ordered In0.4Ga0.4Al0.2As (R3m, #160), +1% uniaxial strain along [11-20], other dimensions held
functional: PBEsol
average nearest-neighbour interatomic distance: 2.492 Å
distance from arsenic to the closest atom in its first coordination shell: 2.448 Å
longest center-to-vertex distance in the As coordination polyhedron: 2.642 Å

GeScInSe4 (I-4m2)
functional: PBEsol
remark: doubtful
density of electronic states g(E) within roughly 0.2 eV on either side of the Fermi level: 0.213 states/eV per atom

ordered YIn0.5Ga0.5O3 (P-6m2, #187)
functional: MACE-MPA-0 (machine-learned potential)
minimum optical phonon frequency ω_min at the Γ point (imaginary modes negative): 42.45 cm-1

CsLiH4SO5 (Cm, #8), +1.5% biaxial strain in the (001) plane
functional: r2SCAN+rVV10
remark: doubtful
direction-averaged hole mass mh (harmonic mean): 3.208 m_0

NaMn2TlF7 (Imm2)
functional: r²SCAN
net magnetization: 0.82 Bohr magnetons per atom

Mg4VN4 (P-43m, #215), +2.4% biaxial strain in the (001) plane
functional: MACE-MPA-0 (machine-learned potential)
volume per atom: 12.7 Å^3/atom

simple cubic Bi (Pm-3m, #221)
functional: r²SCAN
volume per atom: 34.5 Å^3/atom
lab value: Bi (R-3m): volume 35.07 Å³/atom (78 K, diffraction)

SbInSe2Te, 2D slab, +0.5% biaxial strain in its plane
functional: PBE+D3
strain energy: 0.409 meV atom⁻¹
average in-plane stress (tensile positive): 0.434 N/m

Ti2CoCu (P4/mmm)
functional: PBE
net magnetization: 0.11 Bohr magnetons per atom

ordered InSe0.75S0.25, 2D slab
functional: PBEsol
remark: doubtful
E_vac − E_CBM: 4.46 eV

GaAlO3 (R3m, #160), +2% biaxial strain in the (0001) plane
functional: TPSS
me*: 0.29 m_0

cubic perovskite CaMoO3 (Pm-3m, #221)
functional: PBE
Voigt-Reuss-Hill Poisson ratio ν_VRH: 0.347
polycrystalline longitudinal sound velocity: 7.403 km/s
polycrystalline transverse sound velocity: 3.584 km/s
Debye temperature from elastic constants: 519.0 K